NaFeF3 (R-3); r²SCAN; volume per atom: 12.7 Å³ per atom; vs lab value: NaFeF3 (Cmcm): volume 11.95 Å³/atom (300 K, diffraction)